Calculated properties

When a sheet of CaSn2Br6 [C2/m, no. 12] (1L) is calculated with rVV10 (remark: doubtful), the hole effective mass (harmonic mean over directions) is 1.727 m_e.
We ran PBEsol on the (1 0 0) surface plane of Sc2Ag3Ga2 [Cmmm, no. 65] (10.3 Å thick film) and found that its calculated energy band gap is 0.00 eV.
When neutral V(Ga) (site 2 of 2) in BaSrGa2Al2 [P4mm, no. 99] (24-site supercell, all Δμ = 0 relative to the elemental phases) is calculated with rMS-RPBEl (remark: doubtful: it includes the strain energy of another functional's geometry), the formation energy E_f is 1.85 eV.
When a sheet of HfTaS2Se2 [P2/m, no. 10] (1L) is calculated with rev-vdW-DF2, the heat of formation is -1.15 eV/atom.
When the (010) surface of Cu2CdGeSTe3 [Cm] (4.2 Å film) is calculated with PBEsol, the electron affinity (EA) is 4.22 eV.
When MoP2 (molybdenum diphosphide) [Cmc21, no. 36] is calculated with revTPSS, the N(E) within ~0.4 eV of EF is 0.179 states/eV per atom.
We ran PBEsol on the (1 1 0) surface plane of Zr3Ti2Ag [P4/mmm, no. 123] (8.7 Å thick film) and found that its N(E) within ~0.2 eV of EF is 1.490 states/eV per atom.
When Rh3Mg2In [P4/mmm, no. 123] is calculated with r2SCAN+SOC, the N(E) within ~0.4 eV of EF is 0.442 states/eV per atom.
When the (1 1 0) surface plane of Hf2MoPd [P4/mmm, no. 123] (9.3 Å thick film) is calculated with r2SCAN+SOC, the vacuum work function is 4.25 eV.
We ran r2SCAN+SOC on the (11-20) surface of CsAuF6 [R-3] (11.9 Å film) and found that its electron affinity (EA) is 6.25 eV.
When RbLiSnF6 [P312, no. 149] is calculated with DD-RSH-CAM, the calculated max. energy gap near EF is 13.06 eV and the calculated highest occupied to lowest unoccupied eigenvalue gap is 13.06 eV.
When Ba3Sr2Sb3 [P63/mcm] is calculated with r2SCAN, the a-axis lattice constant is 9.936 Å and the lattice parameter c is 7.612 Å.
When Ti2BN [Cmcm, no. 63] is calculated with r2SCAN, the a-axis lattice constant is 3.136 Å, the b is 17.11 Å and the lattice parameter c is 3.010 Å.
When TiPd3Zn2 [P4/mmm, no. 123] is calculated with PET-OMat-S (machine-learned potential), the heat of formation is -0.56 eV/atom.
When the (11-20) surface plane of LaSeF (lanthanum fluoroselenide) [P63/mmc, no. 194] (6.3 Å thick film) is calculated with HSE06, the valence band maximum below the vacuum level is 5.15 eV.
When CaAu6Zn6 [C2/m] is calculated with HSE12s, the N(E) within ~0.4 eV of EF is 0.249 states/eV per atom.
When the (1 0 0) surface plane of Au5Cu4Ga2 [C2/m, no. 12] (4.3 Å thick film) is calculated with r2SCAN (remark: doubtful), the N(E) within ~0.2 eV of EF is 0.270 states/eV per atom.
When the (001) surface of Li2TeS3 [P21/c] (3.8 Å film) is calculated with HSE06, the calculated lowest direct bandgap is 2.869 eV. When bulk Li2TeS3 (P21/c) is measured, the band gap is 1.95 eV (powder, diffuse reflectance).
When FeMoO4Cl [P4/nmm] is calculated with rev-vdW-DF2 (remark: not the ground state), the cell volume per atom is 17.1 Å³ per atom. When it is measured, the volume is 16.24 Å³/atom (diffraction).
When Br(Cl) in a sheet of TaGaOCl4 (1 of 16 replaced) is calculated with PBEsol, the valence band maximum below the vacuum level is 6.80 eV.
We ran PET-OMat-S (machine-learned potential) on Fe2Ni7 [P-31m, no. 162] and found that its minimum optical phonon frequency ω_min at the Γ point (imaginary modes negative) is 122.2 cm⁻¹.
When neutral V(Ca) in CaYPt2 [P4/mmm, no. 123] (32-atom simulation cell) is calculated with BEEF-vdW, the N(E) within ~0.4 eV of EF is 0.397 states/eV per atom.
When Ca3Mg3In2Ga [P-62m, no. 189] is calculated with HSE06 (remark: doubtful), the N(E) within ~0.2 eV of EF is 0.430 states/eV per atom.
When the (100) surface of AcZnPO [P4/nmm] (18.3 Å film) is calculated with r2SCAN+D3(BJ), the electron affinity (EA) is 2.62 eV.
When Hf4TaNb3N4 [I4mm] is calculated with MACE-MPA-0 (machine-learned potential), the heat of formation is -1.17 eV/atom.
When a sheet of Sb2S3 (diantimony trisulfide) [P21/c, no. 14] (4-layer) is calculated with r2SCAN+D3(BJ), the energy of cleavage is 0.40 J m⁻².
When CuIn6Bi [P4/mmm] is calculated with HSE06, the cell volume per atom is 25.4 Å³ per atom.
We ran PET-MAD-S 1.6 (machine-learned potential) on the (0 0 1) surface plane of Na2AgCl3 [I4/mmm, no. 139] (8.3 Å thick film) and found that its surface energy γ is 0.20 J m⁻².
We ran PBEsol on the (0 0 1) surface plane of Ta2Mn [I4/mmm, no. 139] (14.5 Å thick film) and found that its surface energy γ is 3.35 J m⁻².
When Cd(Sb) in stephanite (Ag5SbS4) (1 of 4 replaced) is calculated with HSE06 (remark: doubtful: a missing or small moment may come from starting with too little spin, or none), the calculated highest occupied to lowest unoccupied eigenvalue gap is 0.000 eV.
We ran HSE06 on a (101) film of Pt4AgCu5 (about 8 Å thick ({501} on the underlying tetragonal axes), with Ru for the outermost Cu) and found that its calculated energy band gap is 0.00 eV.
We ran HSE06 on neutral V(Te) (site 1 of 3) in a sheet of Mo2SeTe3 (36-atom simulation cell) (remark: doubtful) and found that its vacuum work function is 4.43 eV.